{"formula": "Mg2PbMnO6", "sg": "R3", "case": "Li substituting for Mg (site 1 of 2), 1 in 8", "xc": "r2SCAN+rVV10", "calculated largest eigenvalue gap in the neighborhood of the Fermi level [eV]": 1.587, "calculated occupied-unoccupied gap [eV]": 0.000}
{"formula": "SnAgYTe3", "sg": "P2_1/m, No. 11", "xc": "GW (G0W0@HSE06)", "calculated largest eigenvalue gap in the neighborhood of the Fermi level [eV]": 1.436, "calculated occupied-unoccupied gap [eV]": 1.436}
{"formula": "V3BaO8", "sg": "P2_1/m, No. 11", "case": "K_Ba, substitution level 1/4", "xc": "r2SCAN+rVV10", "calculated largest eigenvalue gap in the neighborhood of the Fermi level [eV]": 1.515, "calculated occupied-unoccupied gap [eV]": 0.000}
{"formula": "titanite-type CaGe2O5", "sg": "C2/c, No. 15", "case": "Cu_Ge (4-fold site), substitution level 1/8", "xc": "r2SCAN+D3(BJ)-ATM", "calculated largest eigenvalue gap in the neighborhood of the Fermi level [eV]": 2.447, "calculated occupied-unoccupied gap [eV]": 0.672}
{"formula": "Al2InAsSb2", "sg": "P1, No. 1", "case": "neutral O_i, calculated in a cell of 48 atoms", "xc": "r2SCAN", "calculated largest eigenvalue gap in the neighborhood of the Fermi level [eV]": 0.756, "calculated occupied-unoccupied gap [eV]": 0.000}
{"formula": "Cd5Zn3Se8", "sg": "Cm", "case": "neutral Cd-on-Zn antisite (site 1 of 3), 32-atom cell", "xc": "LDA", "calculated largest eigenvalue gap in the neighborhood of the Fermi level [eV]": 0.431, "calculated occupied-unoccupied gap [eV]": 0.431}
{"formula": "orthorhombic TiBaO3", "case": "Mg_Ti, substitution level 1/8", "xc": "PBEsol", "calculated largest eigenvalue gap in the neighborhood of the Fermi level [eV]": 2.234, "calculated occupied-unoccupied gap [eV]": 0.000, "measured": "undoped TiBaO3 (P4mm): band gap = 3.2 eV"}
{"formula": "HfCu2Tl2Se4", "sg": "C2/m, No. 12", "case": "neutral V_Cu, calculated in a cell of 27 atoms", "xc": "PBEsol", "calculated largest eigenvalue gap in the neighborhood of the Fermi level [eV]": 0.218, "calculated occupied-unoccupied gap [eV]": 0.000}
{"formula": "TaLiO3", "sg": "Cmcm, No. 63", "case": "Sn_Ta, substitution level 1/6", "xc": "HSE06@PBE", "calculated largest eigenvalue gap in the neighborhood of the Fermi level [eV]": 3.219, "calculated occupied-unoccupied gap [eV]": 0.898, "total magnetic moment per cell [μ_B]": 0.997, "maximum atom-resolved spin moment [μ_B]": 0.361, "measured": "undoped TaLiO3 (R3c): band gap = 4.8 eV"}
{"formula": "K2NiF4-type Ca2SiO4", "sg": "I4/mmm", "xc": "TASK", "calculated largest eigenvalue gap in the neighborhood of the Fermi level [eV]": 5.976, "calculated occupied-unoccupied gap [eV]": 5.976}
{"formula": "SbTeI", "sg": "C2/m, No. 12", "xc": "optPBE-vdW", "calculated largest eigenvalue gap in the neighborhood of the Fermi level [eV]": 0.762, "calculated occupied-unoccupied gap [eV]": 0.762, "measured": "SbTeI (phase not stated): optical gap = 1.25 eV (along c, E parallel to c)"}
{"formula": "Al4P2AsSb", "sg": "Amm2, No. 38", "case": "neutral Sb_P, calculated in a cell of 48 atoms", "xc": "HSE06", "calculated largest eigenvalue gap in the neighborhood of the Fermi level [eV]": 1.106, "calculated occupied-unoccupied gap [eV]": 1.106}
{"formula": "PdNaO6I", "sg": "P312, No. 149", "case": "S_O, x_S = 16.7%", "xc": "r2SCANh", "calculated largest eigenvalue gap in the neighborhood of the Fermi level [eV]": 2.290, "calculated occupied-unoccupied gap [eV]": 2.290}
{"formula": "Cd3MgSeTe3", "sg": "Amm2, No. 38", "case": "Sb_Se, substitution level 1/4", "xc": "LDA", "calculated largest eigenvalue gap in the neighborhood of the Fermi level [eV]": 0.470, "calculated occupied-unoccupied gap [eV]": 0.000}
{"formula": "SnTiZrS6", "sg": "P3m1, No. 156", "case": "neutral V_Ti, calculated in a cell of 36 atoms", "xc": "r2SCAN+rVV10", "remark": "doubtful: the moment doesn't fit the electron count, so bands are partly filled on this k-mesh", "calculated largest eigenvalue gap in the neighborhood of the Fermi level [eV]": 0.218, "calculated occupied-unoccupied gap [eV]": 0.000}
{"formula": "OsLaNaH6", "sg": "F-43m, No. 216", "xc": "HSE06", "calculated largest eigenvalue gap in the neighborhood of the Fermi level [eV]": 3.731, "calculated occupied-unoccupied gap [eV]": 3.731}